Computed values

PET-MAD-S 1.6 (machine-learned potential) run on KZnP in P-6m2 finished: average volume per atom = 24.1 Å³ per atom; vs experiment: KZnP (P63/mmc): volume = 24.48 Å³/atom (diffraction)
PBEsol run on ordered Cs0.5Rb0.5I in No. 123 finished: average volume per atom = 52.7 Å³ per atom
optB88-vdW run on rutile IrO2, -2.25% biaxial strain in the (100) plane finished: average volume per atom = 10.7 Å³ per atom; vs experiment: unstrained IrO2 (P42/mnm): volume = 10.68 Å³/atom (diffraction)
PET-OMAD-S (machine-learned potential) run on ordered Sr0.5Ca0.5S in No. 123 finished: average volume per atom = 24.6 Å³ per atom
PBE run on cubic SrF2 finished: average volume per atom = 16.8 Å³ per atom; vs experiment: volume = 16.26 Å³/atom (diffraction)
PBE run on fluorite-type PtGa2 in Fm-3m, -1% biaxial strain in the (110) plane finished: average volume per atom = 18.1 Å³ per atom; vs experiment: unstrained PtGa2 (Fm-3m): volume = 17.21 Å³/atom (diffraction)
PET-OMAD-S (machine-learned potential) run on RhSe2 in No. 136 finished: average volume per atom = 20.1 Å³ per atom; vs experiment: RhSe2 (Pa-3): volume = 17.84 Å³/atom (diffraction)
LDA run on rutile SnO2 in P42/mnm, -1.6% biaxial strain in the (001) plane finished: average volume per atom = 11.5 Å³ per atom; vs experiment: unstrained SnO2 (P42/mnm): volume = 11.91 Å³/atom (diffraction)